First-principles data

Task: estimate the MACE-MPA-0 (machine-learned potential) result for trirutile ZnTa2O6.
Answer: shear modulus (Hill average) 83.46 GPa, Young's modulus (Hill average) 217.1 GPa, elastic constant C11 234.6 GPa, elastic constant C12 142.1 GPa, elastic constant C13 133.9 GPa and elastic constant C33 375.1 GPa

Q: What does rigid-ion Morse (force field) give for Sc2GeSiO7 (Cm, no. 8)?
A: The shear modulus (Hill average) is 70.52 GPa, the Young's modulus (Hill average) is 184.7 GPa, the Poisson's ratio (Hill average) is 0.310, the longitudinal speed of sound in a polycrystal is 8.240 km/s, the transverse speed of sound in a polycrystal is 4.327 km/s and the elastic Debye temperature is 627.1 K.

Task: estimate the r2SCAN result for ordered Hg0.25Zn0.75S0.5Se0.5 (P3m1, no. 156).
Answer: shear modulus (Hill average) 25.77 GPa, Young's modulus (Hill average) 68.34 GPa, elastic constant C11 98.68 GPa, elastic constant C12 49.30 GPa and elastic constant C13 41.50 GPa

Q: What does PET-OMat-S (machine-learned potential) give for Fe2Co4ZnSi (R-3m, no. 166)?
A: The shear modulus (Hill average) is 89.47 GPa, the Young's modulus (Hill average) is 234.0 GPa, the elastic constant C11 is 355.2 GPa, the elastic constant C12 is 142.3 GPa, the elastic constant C13 is 112.0 GPa and the elastic constant C33 is 383.3 GPa.

Q: What does PBE give for SrB6 (Pm-3m, no. 221) (keeping the LaB6 lattice)?
A: The shear modulus (Hill average) is 117.7 GPa, the Young's modulus (Hill average) is 285.5 GPa, the elastic constant C11 is 450.6 GPa, the elastic constant C12 is 23.24 GPa, the elastic constant C44 is 77.17 GPa and the Poisson's ratio (Hill average) is 0.213.

Q: What does PET-OMAD-S+D3(BJ) (machine-learned potential) give for Ga2AlPAs2 (I-4m2, no. 119)?
A: The shear modulus (Hill average) is 38.14 GPa, the Young's modulus (Hill average) is 97.99 GPa, the elastic constant C11 is 136.5 GPa, the elastic constant C12 is 32.88 GPa, the elastic constant C13 is 58.82 GPa and the elastic constant C33 is 108.3 GPa.

Q: What does PET-OMat-S (machine-learned potential) give for Ir3PdGeSi3 (Pm, no. 6)?
A: The shear modulus (Hill average) is 76.29 GPa, the Young's modulus (Hill average) is 200.7 GPa, the Poisson's ratio (Hill average) is 0.315, the longitudinal speed of sound in a polycrystal is 4.943 km/s, the transverse speed of sound in a polycrystal is 2.568 km/s and the elastic Debye temperature is 346.4 K.

Q: What does MACE-MPA-0 (machine-learned potential) give for ordered Hf0.5Ti0.5N (P4/mmm, no. 123)?
A: The shear modulus (Hill average) is 137.3 GPa, the Young's modulus (Hill average) is 351.7 GPa, the elastic constant C11 is 453.0 GPa, the elastic constant C12 is 208.3 GPa, the elastic constant C13 is 141.6 GPa and the elastic constant C33 is 518.0 GPa.

Q: What does PBE give for zinc-blende SiGe (F-43m)?
A: The shear modulus (Hill average) is 55.36 GPa, the Young's modulus (Hill average) is 133.2 GPa and the energy relative to the Pmm2 structure is 4.89 meV/atom.

Task: estimate the SevenNet-l3i5 (machine-learned potential) result for CuZnO2 (P3m1, no. 156).
Answer: shear modulus (Hill average) 14.92 GPa, Young's modulus (Hill average) 42.82 GPa, energy relative to the R3m structure -4.40 meV/atom, Poisson's ratio (Hill average) 0.435, longitudinal speed of sound in a polycrystal 4.836 km/s and transverse speed of sound in a polycrystal 1.642 km/s

Q: What does PET-OMAD-S+D3(BJ) (machine-learned potential) give for InS (P6_3/mmc, no. 194)?
A: The shear modulus (Hill average) is 18.76 GPa, the Young's modulus (Hill average) is 48.12 GPa, the elastic constant C11 is 80.89 GPa, the elastic constant C12 is 24.06 GPa, the elastic constant C13 is 17.42 GPa and the elastic constant C33 is 58.27 GPa.

Q: What does PET-OMAD-S (machine-learned potential) give for WTi3Si4 (Pmm2, no. 25)?
A: The shear modulus (Hill average) is 73.89 GPa and the Young's modulus (Hill average) is 191.8 GPa.

Task: estimate the optB88-vdW result for GeSSe (P3m1, no. 156).
Answer: shear modulus (Hill average) 20.49 GPa, Young's modulus (Hill average) 52.13 GPa, elastic constant C11 122.6 GPa, elastic constant C12 37.85 GPa, elastic constant C13 16.70 GPa and elastic constant C33 32.70 GPa

In experiments on Co (Fm-3m), the Young's modulus is 199.7 GPa (β (fcc), 298 K), the C11 is 225 GPa (298 K), the C12 is 160 GPa (298 K), the C44 is 92 GPa (298 K) and the Poisson's ratio is 0.337 (β (fcc), 298 K). In experiments on Co (P63/mmc), the shear modulus is 77 GPa (polycrystal, 298 K).
Task: estimate the MACE-MPA-0 (machine-learned potential) result for Co (Fm-3m, no. 225).
Answer: shear modulus (Hill average) 105.6 GPa, Young's modulus (Hill average) 270.6 GPa, elastic constant C11 292.9 GPa, elastic constant C12 163.1 GPa, elastic constant C44 146.2 GPa and Poisson's ratio (Hill average) 0.281

Task: estimate the PET-OMAD-S (machine-learned potential) result for InBP2 (P-4m2, no. 115).
Answer: shear modulus (Hill average) 55.11 GPa, Young's modulus (Hill average) 139.6 GPa, elastic constant C11 169.0 GPa, elastic constant C12 56.02 GPa, elastic constant C13 64.97 GPa and elastic constant C33 191.4 GPa

Task: estimate the PET-OMAD-S (machine-learned potential) result for ordered Sn0.25Si0.25Ge0.5 (P-4m2, no. 115).
Answer: shear modulus (Hill average) 28.40 GPa, Young's modulus (Hill average) 73.56 GPa, elastic constant C11 103.9 GPa, elastic constant C12 30.39 GPa, elastic constant C13 45.91 GPa and elastic constant C33 85.97 GPa